Calculated properties

GaAlS3 (R-3) by SevenNet-l3i5 (machine-learned potential) (remark: without LO-TO splitting) => highest optical phonon frequency at Γ 377 cm⁻¹
Al2BN3, free-standing 2D crystal, biaxial in-plane strain ε = -1% by DFT-PBE (remark: without LO-TO splitting) => highest optical phonon frequency at Γ 1181 cm⁻¹
gamma-CuTi-type TiAg by EAM (force field) (remark: without LO-TO splitting) => highest optical phonon frequency at Γ 258 cm⁻¹
SnGe7Te8 (Cm) by rVV10 (remark: without LO-TO splitting) => highest optical phonon frequency at Γ 150 cm⁻¹
TaW2Ti (Pmmm) by EAM (force field) (remark: without LO-TO splitting) => highest optical phonon frequency at Γ 282 cm⁻¹
trigonal ordered Cd0.5Zn0.5Te (No. 156) by DFT-PBEsol (remark: without LO-TO splitting) => highest optical phonon frequency at Γ 176 cm⁻¹
Zr2Nb3C2N3 (Cm) by PET-OMAD-S (machine-learned potential) (remark: without LO-TO splitting) => highest optical phonon frequency at Γ 642 cm⁻¹
hexagonal CO2 (No. 180) by DFT-PBEsol (remark: without LO-TO splitting) => highest optical phonon frequency at Γ 1243 cm⁻¹; vs lab value: CO2 (alpha-CO2 (cubic), Pa-3): highest zone-centre phonon = 2344 cm⁻¹ (film, 65 K, infrared transmission spectroscopy)